Computed values

Formula, Space group, System, measured, Method, Remark, Result
Mg2Y2CuAu3, I4mm, -, -, PBEsol, -, bulk modulus B_0 85 GPa
ordered Mg0.75Hg0.25S, P-43m, -, -, r2SCAN, -, formation energy from the elements -1.30 eV atom⁻¹
ordered SnCdSe0.5Te1.5, Pm, -, -, SevenNet-0 (machine-learned potential), -, bulk modulus B_0 25 GPa
BaGeP2Se8, C2/m, -, -, PBEsol, without LO-TO splitting, highest phonon wavenumber at q = 0 (without LO–TO splitting) 391 1/cm
PbSn2S2Se, Cmc21, -, -, LDA, without LO-TO splitting, highest phonon wavenumber at q = 0 (without LO–TO splitting) 192 1/cm
Fe3As2, P-3m1, -, -, HSE06, doubtful: the cell isn't fully relaxed, calculated bandgap energy 0.00 eV
CuGaSTe, I212121, -, -, LDA, -, calculated bandgap energy 0.29 eV
CaMg2Sb2, P-3m1, +1.5% uniaxial deformation along [11-20], unstrained CaMg2Sb2 (P-3m1): volume 28.51 Å³/atom (diffraction), BLYP, -, V/N 30.2 A^3/atom